Crystal  Symmetry  System  Functional  Remark  Result  expt.
rhombohedral lanthanum ferrite  -  -  PET-OMat-S (machine-learned potential)  -  volume 12.5 Å³/atom  LaFeO3 (Pnma): volume = 12.10 Å³/atom (50 K, diffraction)
monoclinic V2Ta2CN3  Pm  -  PBEsol+DMFT  -  largest lasting moment of a d shell in the paramagnet 0.194 μB; largest instantaneous moment of a d shell 1.704 μB; mass enhancement of the quasiparticles 1.188  -
tetragonal Be2SSe  I-42d  -  LDA  -  hole mass (harmonic mean over directions) 0.528 m_e; shear modulus (Hill average) 62.18 GPa; Young's modulus (Hill average) 152.5 GPa; elastic constant C11 152.1 GPa; elastic constant C12 62.84 GPa  -
trigonal BeMg2P2  P3m1  -  TASK  -  mean electron effective mass 0.57 m_e  -
orthorhombic CdBeSe2  Pmc2_1  -  HSE06  -  mean electron effective mass 0.17 m_e  -
orthorhombic PtPO2F6  Cmmm  -  r2SCAN+D3(BJ)  -  lowest optical phonon at the zone centre (negative if imaginary) -438.7 cm⁻¹  -
tetragonal lithium tetraiodoaluminate (LiAlI4)  I-4  -  PBEsol  -  hole mass (harmonic mean over directions) 1.255 m_e; shear modulus (Hill average) 3.33 GPa; Young's modulus (Hill average) 8.43 GPa; elastic constant C11 8.89 GPa; elastic constant C12 2.25 GPa  -
beta-TaNO  -  (010)-plane biaxial strain: -0.8%  HSE06  -  theoretical band gap 3.06 eV  unstrained TaNO (P21/c): band gap = 2.5 eV
trigonal Cd6S5Se  P31m  -  rev-vdW-DF2  -  volume 26.5 Å³/atom  -
tetragonal In2AgAsS2  I-4m2  under 1 GPa  PBEsol  without LO-TO splitting  highest zone-center phonon frequency 297 cm-1  -
cubic CuCsFr2F6  Fm-3m  -  LAK  doubtful: it includes the strain energy of another functional's geometry  formation energy -2.65 eV/atom  -
rhombohedral LaKO2  R-3m  under 7.5 GPa  PBE0@PBE  -  theoretical smallest direct gap 5.943 eV  -
hexagonal Ru5Mo  P-62m  -  WC  -  volume 13.7 Å³/atom  -
cubic ZnLi2Si  F-43m  -  RPA@r2SCAN  -  formation energy -0.27 eV/atom  -
TiAuB  P-3m1  -  mBEEF  -  density of states within about 0.2 eV of the Fermi level 0.380 states/eV per atom  -
tetragonal SrCs2F4  I4/mmm  -  r2SCAN  -  mean electron effective mass 0.48 m_e  -